Calculated properties

We ran LDA on Ni2La2Ge (Immm, #71) (compare: mixture) and found that its V0 (LDA) is 18.86 A^3/atom and its E_f (LDA) is -0.569 eV per atom.
We ran LDA on LaAg2Bi2 (Cmcm) (compare: mixture) and found that its V0 (LDA) is 24.39 A^3/atom and its E_f (LDA) is -0.481 eV per atom.
When ZrSc2N3 (Immm, #71) (compare: elements) is calculated with LDA, the V0 (LDA) is 11.08 A^3/atom and the E_f (LDA) is -2.301 eV per atom.
We ran LDA on Au5Ba (P6/mmm, #191) (compare: mixture) and found that its V0 (LDA) is 20.74 A^3/atom and its E_f (LDA) is -0.452 eV per atom. Measurements on it find a volume of 21.23 Å³/atom (diffraction).
We ran LDA on TaHfAs (Pnma, #62) (compare: mixture) and found that its V0 (LDA) is 17.05 A^3/atom and its E_f (LDA) is -0.782 eV per atom.
When δ-TiN (compare: elements) is calculated with LDA, the V0 (LDA) is 9.07 A^3/atom and the E_f (LDA) is -2.147 eV per atom. When it is measured, the volume is 9.49 Å³/atom (diffraction) and the formation enthalpy is -80 kcal/mol (298 K).
When Al3Ta5C (P6_3/mcm, #193) (compare: mixture) is calculated with LDA, the V0 (LDA) is 14.89 A^3/atom and the E_f (LDA) is -0.363 eV per atom.
We ran LDA on Heusler CuAuZn2 (Fm-3m) (compare: structure) and found that its V0 (LDA) is 13.45 A^3/atom and its E_f (LDA) is -0.156 eV per atom. Experiment gives it a volume of 14.38 Å³/atom (diffraction).
We ran LDA on RhMoP (Pnma, #62) (compare: mixture) and found that its V0 (LDA) is 13.11 A^3/atom and its E_f (LDA) is -0.706 eV per atom.
When Hf7TiO16 (Fm-3m) (compare: mixture) is calculated with LDA, the V0 (LDA) is 10.24 A^3/atom and the E_f (LDA) is -3.713 eV per atom.
We ran LDA on orthorhombic Al6Mn (compare: mixture) and found that its V0 (LDA) is 14.63 A^3/atom, its E_f (LDA) is -0.176 eV per atom and its maximum atomic moment m_max within the LDA is 0.00 μB. When it is measured, the formation enthalpy is -21.6 kcal/mol (298 K).
When BiAgTe (C2/m, #12) (compare: mixture) is calculated with LDA, the V0 (LDA) is 27.28 A^3/atom and the E_f (LDA) is -0.007 eV per atom.